Simulation summary

crystal, symmetry, system, method, remark, result, lab value
rock-salt strontium monoxide, "Fm-3m, cubic", -, r2SCAN, -, theoretical Eg (direct) 3.880 eV, "smallest direct gap = 5.79 eV (NaCl type, single crystal, 2 K, direct gap at X point)"
ordered Ga0.4Al0.6N, "R3m, rhombohedral", -, PET-OMat-S+D3(BJ) (machine-learned potential), -, "elastic tensor component C44 103.4 GPa; isotropic Poisson ratio (VRH) 0.241; hardness (Vickers, empirical estimate) 17.92 GPa; longitudinal acoustic velocity (polycrystalline average) 8.855 km s⁻¹; speed of sound (shear waves, polycrystal) 5.169 km s⁻¹; Debye temperature ΘD from the average sound velocity 770.8 K", -
Rb2AsOF5, "I4mm, tetragonal", biaxially strained by +1% in the (110) plane, r2SCAN, -, volume per atom 17.6 Å³/atom, -
In4Se5S, Cm, "+2.4% uniaxial strain along [010], other dimensions held", r²SCAN+D3(BJ), -, "strain energy 4.400 meV per atom; uniaxial stress (+ tensile, − compressive) 2.223 GPa", -
Ti2VSi2, "P4/mbm, tetragonal", under uniaxial strain of -1% in the [110] direction, PBEsol, -, frequency of the lowest Γ-point optical mode (negative values denote imaginary frequencies) 139.8 cm⁻¹, -
Sr2Sn4Te5S, "C2/m, monoclinic", -, HSE06, -, theoretical band gap 0.87 eV, -
MgHg2O3, "P3m1, trigonal", -, MS-B86bl, -, theoretical band gap 0.00 eV, -
TiTaNi2Al4, "Pmm2, orthorhombic", under uniaxial strain of -1% in the [001] direction, EAM (force field), doubtful: it relaxed to a cell whose proportions differ from the given one's by over 8%, volume per atom 15.5 Å³/atom, -
TaPt2, "Immm, orthorhombic", [100]–[010] shear strain: +1.2%, r2SCAN, -, frequency of the lowest Γ-point optical mode (negative values denote imaginary frequencies) 106.8 cm⁻¹, -
α-titanium, "P63/mmc, hexagonal", -, r2SCAN, -, "elastic tensor component C33 197.7 GPa; elastic tensor component C44 51.81 GPa; isotropic Poisson ratio (VRH) 0.306; longitudinal acoustic velocity (polycrystalline average) 6.386 km s⁻¹; speed of sound (shear waves, polycrystal) 3.376 km s⁻¹; Debye temperature ΘD from the average sound velocity 434.4 K", "C33 = 180.7 GPa (hcp, single crystal, 298 K), C44 = 47 GPa (hexagonal, single crystal, 298 K), Poisson's ratio = 0.32 (α hcp), longitudinal speed of sound = 5.99 km/s (298 K), transverse speed of sound = 3.125 km/s (polycrystal, 295 K), Debye temperature = 430 K (approximate value)"
KSrRhF6, "P312, trigonal", biaxially strained by +0.5% in the (11-20) plane, LDA, -, volume per atom 15.6 Å³/atom, -
Ni2Ga2Pb, "P-3m1, trigonal", -, r2SCAN, -, frequency of the lowest Γ-point optical mode (negative values denote imaginary frequencies) 76.74 cm⁻¹, -
ordered Mg0.2Cd0.8Se, "I-4, tetragonal", -, PBEsol+D3(BJ), doubtful: it includes the strain energy of another functional's geometry, E_f -0.60 eV atom⁻¹, -
Mg2CrSO8, "Amm2, orthorhombic", -, PET-OMAD-S (machine-learned potential), -, bulk modulus B 65 GPa, -
WTi2C3, "Amm2, orthorhombic", -, PBEsol, -, DOS within ~0.2 eV of EF 0.752 states/eV per atom; direction-averaged Drude plasma frequency 3.111 eV; ρ0λ averaged over transport directions 13.23 10⁻¹⁶ Ω m², -
ordered Sr0.5Ca0.5Te, "R3m, rhombohedral", -, optB88-vdW, -, volume per atom 35.3 Å³/atom, -
Sn2C9Si, "P3m1, trigonal", -, HISS, doubtful: this method may have relaxed the cell to another structure than the given one, DOS within ~0.4 eV of EF 0.092 states/eV per atom, -
AuAlS2, "I-42d, tetragonal", -, MACE-MPA-0+D3(BJ) (machine-learned potential), doubtful: it relaxed to a cell whose proportions differ from the given one's by over 8%, E_f -0.65 eV atom⁻¹, -
Ti6InPb, Pm-3, -, N12, -, E_f -0.12 eV atom⁻¹, -
SrSb2SnO6, "R3, rhombohedral", under uniaxial strain of +3% in the [0001] direction, HSE12, -, theoretical Eg (direct) 4.700 eV, -
Pb2Hg2ZnS5, "I-4m2, tetragonal", same cell size and shape as Cd2Hg2ZnS5, r2SCAN, -, avg. NN distance rNN 2.477 Å; Pb-site bond length averaged over the 4 nearest neighbours 2.702 Å, -
Hg4Cd3Se2Te5, R3m, -, PBEsol, -, bulk modulus B 44 GPa, -
Na2PbI4, "Cmmm, orthorhombic", biaxially strained by -1.2% in the (001) plane, PET-OMat-S (machine-learned potential), -, strain energy 0.697 meV per atom; average in-plane stress (tensile positive) -0.239 GPa, -
cubic cadmium monosulfide, "F-43m, cubic", -, AFQMC, -, cohesive energy of the solid 2.857 eV atom⁻¹, CdS (P63mc): cohesive energy = 2.853 eV per atom